{"compound": "LuYTl₆", "space_group": "P4/mmm, #123", "method": "PBEsol", "volume per atom [A^3/atom]": 25.1}
{"compound": "Ag₂Cu₃NiSn₂", "space_group": "Pm, #6", "method": "LDA", "electronic density of states near the Fermi level (within about 0.2 eV) [states/eV per atom]": 0.352}
{"compound": "MgZnIn2", "space_group": "R-3m", "method": "HSE06", "ΔHf [eV atom⁻¹]": 0.00}
{"compound": "BaPtIrGe₂", "space_group": "I4̄m2, #119", "method": "optB88-vdW", "volume per atom [A^3/atom]": 22.1}
{"compound": "In6O3N2", "space_group": "C2/m", "method": "SevenNet-l3i5 (machine-learned potential)", "volume per atom [A^3/atom]": 15.4}
{"compound": "MgZn3STe3", "space_group": "Amm2", "system": "-1% uniaxial strain along [100]", "method": "HSE06", "computed Eg (direct) [eV]": 1.359, "harmonic mean of the directional hole effective masses [m_0]": 0.318, "elastic strain energy [meV/atom]": 0.550, "tension-positive uniaxial stress [GPa]": -0.586}
{"compound": "In₂AlN₃", "space_group": "P3m1, #156", "method": "LAK", "electron band mass [m_0]": 0.14}
{"compound": "WMoCo₈Al₂", "space_group": "P3m1, #156", "method": "PBEsol", "wavenumber of the lowest-lying optical phonon at the Brillouin zone centre (negative if imaginary) [cm^-1]": 57.66}
{"compound": "Ir₂HgGa", "space_group": "P4₂/mmc, #131", "method": "LAK", "electronic density of states near the Fermi level (within about 0.4 eV) [states/eV per atom]": 0.398}
{"compound": "RuBi₂", "space_group": "C2/m, #12", "method": "PBEsol", "compression modulus [GPa]": 53}
{"compound": "C₃H₆N₂S", "space_group": "P2₁/c, #14", "method": "HSE06+D3(BJ)", "volume per atom [A^3/atom]": 9.4, "lab value": "volume = 9.55 Å³/atom (120 K, diffraction)"}
{"compound": "Be₃N₂", "space_group": "P6₃/mmc, #194", "system": "(0001)-plane biaxial strain: -1.5%", "method": "HSE06", "a-axis length [Å]": 2.787, "lattice constant c [Å]": 9.751, "D_calc [g/cm^3]": 2.787, "mean nearest-neighbor separation [Å]": 1.670, "minimum first-shell distance around N [Å]": 1.609, "longest N bond length in the first coordination shell [Å]": 1.781, "lab value": "unstrained Be3N2 (β, P63/mmc): a = 2.841, c = 9.693 Å; unstrained Be3N2 (β, hexagonal, P63/mmc): density = 2.71 g/cm³ (theoretical density)"}
{"compound": "CaMgMo2N6", "space_group": "P1", "system": "+2% biaxial strain in the (010) plane", "method": "PBEsol", "remark": "doubtful: it relaxed to a cell whose proportions differ from the given one's by over 8%", "computed band gap Eg [eV]": 0.41}
{"compound": "Cs₂Ag₂ZrSe₄", "space_group": "C2, #5", "method": "r²SCAN", "volume per atom [A^3/atom]": 32.6}
{"compound": "β-O", "space_group": "R-3m", "system": "+2% biaxial strain in the (0001) plane", "method": "r²SCAN", "maximum site-projected spin moment [Bohr magnetons]": 0.653}
{"compound": "C₆F₈O₄", "space_group": "P1̄, #2", "system": "pressurized to 4.5 GPa", "method": "rVV10", "remark": "doubtful", "lattice constant b [Å]": 4.795}
{"compound": "SrAg₃Al₂", "space_group": "P6/mmm, #191", "system": "-3% strain applied along the [0001] axis", "method": "MACE-MPA-0 (machine-learned potential)", "elastic strain energy [meV/atom]": 4.173, "tension-positive uniaxial stress [GPa]": -2.038}
{"compound": "Pt3O4", "space_group": "Pm-3n", "system": "-1% uniaxial strain along [001]", "method": "SG4", "remark": "doubtful", "electronic density of states near the Fermi level (within about 0.4 eV) [states/eV per atom]": 0.656}
{"compound": "α-TiAu", "system": "(110)-plane biaxial strain: -3%", "method": "AM05", "volume per atom [A^3/atom]": 15.7, "lab value": "unstrained TiAu (Pm-3m): volume = 17.23 Å³/atom (diffraction)"}
{"compound": "BaRuF₆", "space_group": "R3̄m, #166", "method": "HSE06", "total magnetic moment per atom [μ_B/atom]": 0.25}
{"compound": "GeIn₂S₄", "space_group": "C2/m, #12", "method": "r²SCAN", "volume per atom [A^3/atom]": 22.3}
{"compound": "Al₅AsSb₄", "space_group": "I4̄, #82", "method": "PBEsol", "elastic stiffness coefficient c13 [GPa]": 43.00, "elastic stiffness coefficient c33 [GPa]": 85.14, "elastic stiffness coefficient c44 [GPa]": 39.16, "Poisson's ratio (Voigt–Reuss–Hill average)": 0.273, "hardness (Vickers, empirical estimate) [GPa]": 4.605, "polycrystalline longitudinal sound velocity [km s⁻¹]": 4.854}
{"compound": "Li₄SiGeS₆", "space_group": "Cm, #8", "system": "(001)-plane biaxial strain: -1.5%", "method": "HSE06", "computed band gap Eg [eV]": 2.40}
{"compound": "brownmillerite Sr₂In₂O₅", "system": "(100)-plane biaxial strain: +1.6%", "method": "PBEsol", "elastic strain energy [meV/atom]": 3.706, "direction-averaged in-plane stress σip (positive for tension) [GPa]": 2.526}